Relaxed structures from a DFT study of AlN (P63mc) with S on 1.39% of the N sites (6.7×10²⁰ cm⁻³); periodic array of neutral dopants, at the undoped r2SCAN lattice

They can include metastable forms, forms that only their symmetry keeps from distorting, and reference structures, such as a clean host or a free molecule. Many lattices were held, and may come from another functional.

A doped cell (72 Al, 71 N and 1 S atoms, net moment 1 μB), relaxed in r2SCAN on the undoped crystal's lattice:
144
Lattice="9.3212 -5.3816 0 0 -10.7632 0 0 0 -14.9372" pbc="T T T"
Al 4.67 -11.657 -14.929
Al 6.214 -8.948 -14.918
Al 0.007 -3.581 -14.929
Al 3.125 -3.598 -14.918
N 6.161 -14.282 -13.089
N 7.801 -6.359 -13.089
N 4.582 -6.324 -13.083
S 9.237 -14.399 -13.035
N 4.669 -11.642 -13.024
N 7.745 -11.59 -13.032
N 3.134 -8.986 -13.033
N 6.21 -8.923 -13.019
N 1.552 -6.247 -13.033
N 0.02 -3.589 -13.024
N 3.145 -3.615 -13.019
N 1.603 -0.951 -13.032
Al 6.218 -12.542 -12.441
Al 4.701 -9.852 -12.435
Al 7.751 -9.8 -12.436
Al 3.081 -7.191 -12.44
Al 6.181 -7.094 -12.408
Al 4.714 -4.555 -12.408
Al 1.586 -4.457 -12.435
Al 0.014 -1.798 -12.441
Al 3.156 -1.841 -12.436
Al 9.303 -12.302 -12.342
Al 1.765 -10.009 -12.342
Al 7.352 -4.724 -12.28
N 6.217 -12.562 -10.531
N 1.583 -9.881 -10.492
N 4.661 -9.872 -10.532
N 7.766 -9.866 -10.532
N 3.101 -7.179 -10.532
N 6.207 -7.205 -10.488
N 9.318 -7.17 -10.531
N 0.002 -7.143 -10.492
N 1.549 -4.481 -10.532
N 4.632 -4.476 -10.488
N 3.106 -1.796 -10.532
N 7.76 -4.489 -10.444
Al 4.659 -11.665 -9.946
Al 7.751 -11.651 -9.917
Al 0.004 -8.967 -9.944
Al 3.129 -8.962 -9.916
Al 6.212 -8.982 -9.93
Al 9.316 -8.968 -9.946
Al 1.57 -6.263 -9.916
Al 4.665 -6.276 -9.938
Al 7.755 -6.296 -9.907
Al 3.095 -3.583 -9.93
Al 6.193 -3.59 -9.907
Al 1.553 -0.916 -9.917
N 4.657 -11.662 -8.047
N 7.764 -11.659 -8.028
N 0.009 -8.964 -8.039
N 3.112 -8.968 -8.027
N 6.213 -8.982 -8.033
N 9.318 -8.971 -8.047
N 1.557 -6.275 -8.027
N 4.657 -6.281 -8.038
N 7.768 -6.288 -8.016
N 3.096 -3.583 -8.033
N 6.206 -3.582 -8.016
N 1.552 -0.9 -8.028
Al 7.77 -15.247 -7.46
Al 6.207 -7.184 -7.456
Al 4.65 -4.487 -7.456
Al 6.207 -12.553 -7.447
Al 1.554 -9.866 -7.45
Al 4.664 -9.873 -7.449
Al 7.768 -9.864 -7.449
Al 0.001 -7.175 -7.45
Al 3.111 -7.173 -7.446
Al 1.549 -4.479 -7.449
Al 0 -1.802 -7.447
Al 3.109 -1.795 -7.449
N 7.77 -15.247 -5.554
N 3.112 -12.558 -5.558
N 6.21 -12.551 -5.557
N 4.663 -9.87 -5.558
N 7.769 -9.862 -5.558
N 3.107 -7.176 -5.556
N 6.208 -7.18 -5.561
N 1.551 -4.481 -5.558
N 4.654 -4.488 -5.561
N 0.003 -1.801 -5.557
N 9.32 -12.557 -5.549
N 1.553 -9.867 -5.549
Al 4.658 -11.659 -4.965
Al 7.761 -11.653 -4.979
Al 0 -8.969 -4.969
Al 3.115 -8.969 -4.979
Al 6.214 -8.971 -4.971
Al 1.558 -6.272 -4.979
Al 4.66 -6.279 -4.972
Al 7.766 -6.288 -4.99
Al 0 -3.591 -4.965
Al 3.106 -3.588 -4.971
Al 6.205 -3.584 -4.99
Al 1.557 -0.906 -4.979
N 4.658 -11.657 -3.072
N 7.759 -11.646 -3.089
N 3.121 -8.968 -3.089
N 6.214 -8.971 -3.078
N 1.561 -6.267 -3.089
N 4.659 -6.28 -3.079
N 7.767 -6.296 -3.099
N 0.001 -3.592 -3.072
N 3.106 -3.587 -3.078
N 6.199 -3.58 -3.099
N 1.561 -0.912 -3.089
N 0.002 -8.968 -3.049
Al 6.213 -12.552 -2.497
Al 9.32 -12.518 -2.535
Al 1.587 -9.887 -2.535
Al 4.668 -9.865 -2.481
Al 7.765 -9.857 -2.481
Al 3.104 -7.177 -2.497
Al 6.211 -7.179 -2.493
Al 1.558 -4.479 -2.481
Al 4.656 -4.486 -2.493
Al 7.732 -4.505 -2.548
Al 0.004 -1.798 -2.497
Al 3.114 -1.801 -2.481
N 7.732 -4.505 -0.666
N 6.222 -12.544 -0.605
N 9.316 -12.522 -0.641
N 1.581 -9.888 -0.641
N 4.667 -9.862 -0.583
N 7.768 -9.85 -0.582
N 3.085 -7.188 -0.605
N 6.208 -7.173 -0.605
N 1.56 -4.481 -0.583
N 4.66 -4.491 -0.605
N 0.016 -1.794 -0.605
N 3.122 -1.802 -0.582
Al 9.311 -14.357 -0.344
Al 6.208 -14.342 -0.021
Al 7.764 -11.643 -0.004
Al 3.11 -8.974 -0.004
Al 1.551 -6.274 -0.004
Al 4.643 -6.289 -0.016
Al 7.773 -6.289 -0.021
Al 1.566 -0.909 -0.004

A doped cell (72 Al, 71 N and 1 S atoms, net moment 0.7 μB), relaxed in r2SCAN on the undoped crystal's lattice:
144
Lattice="9.3212 -5.3816 0 0 -10.7632 0 0 0 -14.9372" pbc="T T T"
Al 6.214 -8.969 -14.928
Al 3.107 -3.588 -14.928
N 4.675 -11.669 -13.037
N 7.736 -11.618 -13.046
S 0 -8.969 -13.043
N 3.159 -8.963 -13.046
N 6.214 -8.969 -13.027
N 4.646 -6.287 -13.037
N 7.747 -6.327 -13.046
N 1.585 -6.237 -13.046
N 0 -3.571 -13.037
N 3.107 -3.588 -13.027
N 6.162 -3.581 -13.046
N 1.574 -0.945 -13.046
Al 3.135 -12.571 -12.43
Al 6.217 -12.559 -12.441
Al 4.687 -9.883 -12.43
Al 7.769 -9.835 -12.43
Al 3.104 -7.177 -12.441
Al 6.186 -7.19 -12.43
Al 1.552 -4.454 -12.43
Al 4.635 -4.502 -12.43
Al 0 -1.79 -12.441
Al 1.829 -10.025 -12.322
Al 0 -6.858 -12.322
Al 7.493 -4.643 -12.322
N 6.218 -12.56 -10.534
N 1.577 -9.88 -10.479
N 4.668 -9.865 -10.525
N 7.763 -9.86 -10.525
N 3.103 -7.178 -10.534
N 6.211 -7.182 -10.525
N 0 -7.149 -10.479
N 1.558 -4.479 -10.525
N 4.653 -4.484 -10.525
N 7.745 -4.498 -10.479
N 0 -1.789 -10.534
N 3.11 -1.801 -10.525
Al 4.66 -11.66 -9.944
Al 7.752 -11.646 -9.912
Al 0 -8.969 -9.937
Al 3.127 -8.963 -9.912
Al 6.214 -8.969 -9.929
Al 1.569 -6.265 -9.912
Al 4.661 -6.278 -9.944
Al 7.764 -6.299 -9.912
Al 0 -3.588 -9.944
Al 3.107 -3.588 -9.929
Al 6.194 -3.581 -9.912
Al 1.558 -0.918 -9.912
N 4.66 -11.66 -8.046
N 7.763 -11.657 -8.025
N 0 -8.969 -8.035
N 3.112 -8.967 -8.025
N 6.214 -8.969 -8.034
N 1.559 -6.275 -8.025
N 4.661 -6.278 -8.046
N 7.768 -6.284 -8.025
N 0 -3.588 -8.046
N 3.107 -3.588 -8.034
N 6.209 -3.585 -8.025
N 1.554 -0.903 -8.025
Al 6.208 -12.554 -7.445
Al 1.553 -9.866 -7.449
Al 4.666 -9.87 -7.449
Al 7.768 -9.86 -7.449
Al 0 -7.176 -7.449
Al 3.113 -7.172 -7.445
Al 6.209 -7.178 -7.449
Al 1.553 -4.478 -7.449
Al 4.655 -4.488 -7.449
Al 7.768 -4.485 -7.449
Al 0 -1.801 -7.445
Al 3.113 -1.797 -7.449
N 6.21 -12.555 -5.556
N 4.665 -9.87 -5.558
N 7.769 -9.861 -5.558
N 3.111 -7.173 -5.556
N 6.209 -7.177 -5.558
N 1.553 -4.479 -5.558
N 4.657 -4.488 -5.558
N 0 -1.799 -5.556
N 3.112 -1.796 -5.558
N 1.553 -9.866 -5.548
N 0 -7.176 -5.548
N 7.768 -4.484 -5.548
Al 4.658 -11.659 -4.966
Al 7.762 -11.653 -4.981
Al 0 -8.969 -4.966
Al 3.116 -8.968 -4.981
Al 6.214 -8.969 -4.97
Al 1.56 -6.272 -4.981
Al 4.663 -6.277 -4.966
Al 7.765 -6.287 -4.981
Al 0 -3.59 -4.966
Al 3.107 -3.588 -4.97
Al 6.205 -3.586 -4.981
Al 1.556 -0.906 -4.981
N 4.658 -11.659 -3.074
N 7.757 -11.649 -3.091
N 3.122 -8.965 -3.091
N 6.214 -8.969 -3.075
N 1.565 -6.267 -3.091
N 4.663 -6.277 -3.074
N 7.764 -6.294 -3.091
N 0 -3.591 -3.074
N 3.107 -3.588 -3.075
N 6.199 -3.584 -3.091
N 1.558 -0.912 -3.091
N 0 -8.969 -3.044
Al 6.212 -12.556 -2.497
Al 1.59 -9.887 -2.54
Al 4.667 -9.867 -2.486
Al 7.765 -9.86 -2.486
Al 3.109 -7.174 -2.497
Al 6.21 -7.181 -2.486
Al 0 -7.134 -2.54
Al 1.556 -4.478 -2.486
Al 4.654 -4.486 -2.486
Al 7.732 -4.505 -2.54
Al 0 -1.796 -2.497
Al 3.111 -1.799 -2.486
N 6.221 -12.561 -0.603
N 1.586 -9.885 -0.649
N 4.667 -9.87 -0.589
N 7.768 -9.859 -0.589
N 3.1 -7.179 -0.603
N 6.208 -7.179 -0.589
N 0 -7.138 -0.649
N 1.553 -4.477 -0.589
N 4.654 -4.489 -0.589
N 7.735 -4.504 -0.649
N 0 -1.786 -0.603
N 3.114 -1.797 -0.589
Al 0 -8.969 -0.36
Al 4.67 -11.665 -0.001
Al 7.763 -11.653 -0.011
Al 3.115 -8.969 -0.011
Al 1.558 -6.272 -0.011
Al 4.651 -6.284 -0.001
Al 7.764 -6.286 -0.011
Al 0 -3.577 -0.001
Al 6.206 -3.587 -0.011
Al 1.557 -0.904 -0.011
